Computed values

formula; space group; observed; method; result
Hf3SeS5; P31m; Hf3SeS5 (alloy, P-3m1): band gap 1.73 eV (300 K, optical absorption edge); PBE+D3(BJ); theoretical smallest direct gap 1.461 eV
S4Se4Sn3Ti; P3m1, trigonal; -; PBE+D3(BJ); theoretical gap between filled and empty levels 0.174 eV